We ran DFT-r2SCAN on InPd<sub>2</sub>Ti<sub>2</sub> (P4/mbm, No. 127) (remark: the magnetic order is undecided) and found that its largest atomic moment is 0.16 μB, its magnetisation is 0.06 T, its size of the spin polarisation at Fermi level is 29 % and its lead of parallel spins over the best other order is 1 meV per magnetic atom.
We ran r2SCAN+U+rVV10 on O<sub>4</sub>VW (Pc, No. 7) and found that its largest atomic moment is 1.59 μB and its magnetisation is 0.54 T.
We ran DFT-r2SCAN on KO<sub>12</sub>Sr<sub>3</sub>Ta<sub>4</sub> (P-6m2, No. 187) (remark: the magnetic order is undecided) and found that its largest atomic moment is 0.14 μB, its magnetisation is 0.04 T and its size of the spin polarisation at Fermi level is 31 %.
When delafossite copper(I) ferrite (R-3m, No. 166) is calculated with r2SCAN+rVV10, the largest atomic moment is 3.86 μB, the magnetisation is 0.00 T and the lead of parallel spins over the best other order is -35 meV per magnetic atom. Experiment gives it an ordered moment of 4.4 μB (delafosite, for Fe) and a saturation moment per atom of 1.25 μB (delafossite, rhombohedral, powder, in a saturating field, 8 K, pulsed-field magnetization).
We ran DFT-r2SCAN on Co<sub>3</sub>Ge<sub>2</sub>Mn<sub>3</sub>P (P-62m, No. 189) and found that its largest atomic moment is 3.38 μB, its magnetisation is 1.24 T, its size of the spin polarisation at Fermi level is 44 % and its lead of parallel spins over the best other order is 79 meV per magnetic atom.
We ran DFT-HSE06 on HfO<sub>3</sub>V (R3c, No. 161) and found that its largest atomic moment is 2.17 μB, its magnetisation is 0.00 T and its lead of parallel spins over the best other order is -37 meV per magnetic atom.
When CuGe<sub>2</sub>O<sub>5</sub> (Pmma, No. 51) is calculated with DFT-r2SCAN, the largest atomic moment is 0.70 μB, the magnetisation is 0.00 T and the lead of parallel spins over the best other order is -31 meV per magnetic atom.
We ran DFT-r2SCAN on Ag<sub>4</sub>Au<sub>4</sub>V (I4/mmm, No. 139) and found that its largest atomic moment is 2.57 μB, its magnetisation is 0.00 T, its size of the spin polarisation at Fermi level is 0.00 % and its lead of parallel spins over the best other order is -38 meV per magnetic atom.
We ran r2SCAN+U on NbO<sub>6</sub>V<sub>2</sub> (Pc, No. 7) and found that its largest atomic moment is 1.41 μB, its magnetisation is 0.36 T and its lead of parallel spins over the best other order is 5 meV per magnetic atom.
We ran r2SCAN+U on SrLaTaVO6 (Pc) and found that its largest atomic moment is 2.10 μB, its magnetisation is 0.00 T and its lead of parallel spins over the best other order is -23 meV per magnetic atom.
When Cu<sub>3</sub>NaS<sub>8</sub> (R-3, No. 148) is calculated with DFT-r2SCAN (remark: the magnetic order is undecided), the largest atomic moment is 0.06 μB, the magnetisation is 0.03 T, the size of the spin polarisation at Fermi level is 12 % and the lead of parallel spins over the best other order is 0.0 meV per magnetic atom.
We ran r2SCAN+U on Cu3TiO4 (C2/m) and found that its largest atomic moment is 0.68 μB, its magnetisation is 0.00 T and its lead of parallel spins over the best other order is -2 meV per magnetic atom.